Computed values

## MoFe2B4 in Immm
WC results
density of states N(E) averaged over approximately E_F ± 0.2 eV: 0.549 states/eV per atom
DOS spin polarization near E_F: -64.45 %
maximum local spin moment: 0.744 Bohr magnetons

## RuWCrN3 in P3m1
r2SCAN+rVV10 results
density of states N(E) averaged over approximately E_F ± 0.2 eV: 0.552 states/eV per atom

## ScNbSe4 in P-6m2, +2.4% biaxial strain in the (0001) plane
DFT-LDA results
density of states N(E) averaged over approximately E_F ± 0.2 eV: 1.174 states/eV per atom

## Ni4GeSi3 in Pm
GGA-PBE results
density of states N(E) averaged over approximately E_F ± 0.2 eV: 0.256 states/eV per atom

## antiperovskite MgCNi3, pressurized to 12 GPa
LDA (VWN) results
density of states N(E) averaged over approximately E_F ± 0.2 eV: 0.842 states/eV per atom

## Li2Cu in R3m
GGA-PBE results
remark: doubtful
density of states N(E) averaged over approximately E_F ± 0.2 eV: 0.362 states/eV per atom

## HfCoIr2Si4 in Pm, +3% equibiaxial strain in (001)
GGA-PBEsol results
density of states N(E) averaged over approximately E_F ± 0.2 eV: 0.341 states/eV per atom
energy difference ΔE with respect to the unstrained lattice: 22.31 meV per atom
mean biaxial stress (tension positive): 7.637 GPa

## Sn2PbSi in P-4m2, using the Sn2GeSi cell parameters
PW91 results
remark: doubtful
density of states N(E) averaged over approximately E_F ± 0.2 eV: 0.081 states/eV per atom

## TiPtS2Se2 in P-3m1, (0001) in-plane biaxial strain of +3%, no out-of-plane cell relaxation
rev-vdW-DF2 results
remark: doubtful
density of states N(E) averaged over approximately E_F ± 0.2 eV: 0.336 states/eV per atom

## TaWS2Se2 in P3m1, -1.6% equibiaxial strain in (0001)
PBE+D3(BJ) results
density of states N(E) averaged over approximately E_F ± 0.2 eV: 0.434 states/eV per atom
energy difference ΔE with respect to the unstrained lattice: 8.207 meV per atom
mean biaxial stress (tension positive): -4.221 GPa

## YCd3 in Fm-3m
r2SCAN+rVV10 results
density of states N(E) averaged over approximately E_F ± 0.2 eV: 0.306 states/eV per atom
⟨v_F⟩: 9.006 10⁵ m/s

## LiMnS2 in R-3m, -2.25% equibiaxial strain in (10-10)
GGA-PBEsol results
remark: not the ground state
density of states N(E) averaged over approximately E_F ± 0.2 eV: 0.457 states/eV per atom
⟨v_F⟩: 3.223 10⁵ m/s
DOS spin polarization near E_F: 70.49 %
maximum local spin moment: 3.666 Bohr magnetons

## W3Ge2Si4 in Fmm2
revPBE results
remark: doubtful
density of states N(E) averaged over approximately E_F ± 0.2 eV: 0.116 states/eV per atom

## RuIr in P4/mmm
revPBE results
density of states N(E) averaged over approximately E_F ± 0.2 eV: 0.958 states/eV per atom
⟨v_F⟩: 6.578 10⁵ m/s

## Ge2SbGaTe5 in P3m1
AM05 results
density of states N(E) averaged over approximately E_F ± 0.2 eV: 0.278 states/eV per atom

## Hg3Sb2 in Pn-3m
r²SCAN results
remark: doubtful
density of states N(E) averaged over approximately E_F ± 0.2 eV: 0.402 states/eV per atom

## FeCo2Ni in Pmm2
GGA-PBEsol results
density of states N(E) averaged over approximately E_F ± 0.2 eV: 0.880 states/eV per atom
⟨v_F⟩: 3.002 10⁵ m/s
DOS spin polarization near E_F: -63.36 %
maximum local spin moment: 2.617 Bohr magnetons

## MoAl2 in P4/mmm, +1.5% equibiaxial strain in (001)
r²SCAN results
density of states N(E) averaged over approximately E_F ± 0.2 eV: 0.459 states/eV per atom
⟨v_F⟩: 4.299 10⁵ m/s
energy difference ΔE with respect to the unstrained lattice: 5.380 meV per atom
mean biaxial stress (tension positive): 2.995 GPa

## AuIn4 in C2/m, +1% equibiaxial strain in (100)
GGA-PBE results
density of states N(E) averaged over approximately E_F ± 0.2 eV: 0.398 states/eV per atom

## Ag4PdNiSn2 in Pm
GGA-PBEsol results
density of states N(E) averaged over approximately E_F ± 0.2 eV: 0.411 states/eV per atom

## AsBNP in P3m1
PBE+D4 results
density of states N(E) averaged over approximately E_F ± 0.2 eV: 0.269 states/eV per atom
⟨v_F⟩: 4.327 10⁵ m/s

## In4S in P-42_1c
GGA-PBE results
density of states N(E) averaged over approximately E_F ± 0.2 eV: 0.406 states/eV per atom

## L12 MnPt3
r²SCAN results
density of states N(E) averaged over approximately E_F ± 0.2 eV: 0.716 states/eV per atom
⟨v_F⟩: 4.743 10⁵ m/s
DOS spin polarization near E_F: 20.93 %
maximum local spin moment: 4.044 Bohr magnetons
experiment: ordered moment 3.6 μB (for Mn, 77 K, neutron diffraction with magnetization)

## MoReS2Se2 in P3m1
r²SCAN results
density of states N(E) averaged over approximately E_F ± 0.2 eV: 0.468 states/eV per atom

## WTaS3Se, two-dimensional (2D) nanosheet
GGA-PBEsol results
density of states N(E) averaged over approximately E_F ± 0.2 eV: 0.412 states/eV per atom

## Mg5In in P-62m, +0.8% equibiaxial strain in (0001)
GGA-PBEsol results
remark: doubtful
density of states N(E) averaged over approximately E_F ± 0.2 eV: 0.432 states/eV per atom

## HfNiGeSi in Pmn21, +2.4% biaxial strain in the (010) plane, other dimensions held
GGA-PBEsol results
density of states N(E) averaged over approximately E_F ± 0.2 eV: 0.390 states/eV per atom
energy difference ΔE with respect to the unstrained lattice: 15.14 meV per atom
mean biaxial stress (tension positive): 6.522 GPa

## WTaSe3Te in P3m1, -2.4% uniaxial deformation along [11-20], cell otherwise fixed
DFT-LDA results
density of states N(E) averaged over approximately E_F ± 0.2 eV: 0.709 states/eV per atom
energy difference ΔE with respect to the unstrained lattice: 5.643 meV per atom
axial stress under uniaxial loading (tensile positive): -2.924 GPa

## SnGeSi in Imm2
GGA-PBEsol results
density of states N(E) averaged over approximately E_F ± 0.2 eV: 0.084 states/eV per atom

## CdMnSb2 in P4/nmm
AM05 results
remark: doubtful
density of states N(E) averaged over approximately E_F ± 0.2 eV: 0.495 states/eV per atom

## MgSnH3 in Cmcm
GGA-PBEsol results
density of states N(E) averaged over approximately E_F ± 0.2 eV: 0.170 states/eV per atom

## Ca2CdZnSe4 in P4/mmm
r2SCAN+D4 results
remark: doubtful
density of states N(E) averaged over approximately E_F ± 0.2 eV: 0.069 states/eV per atom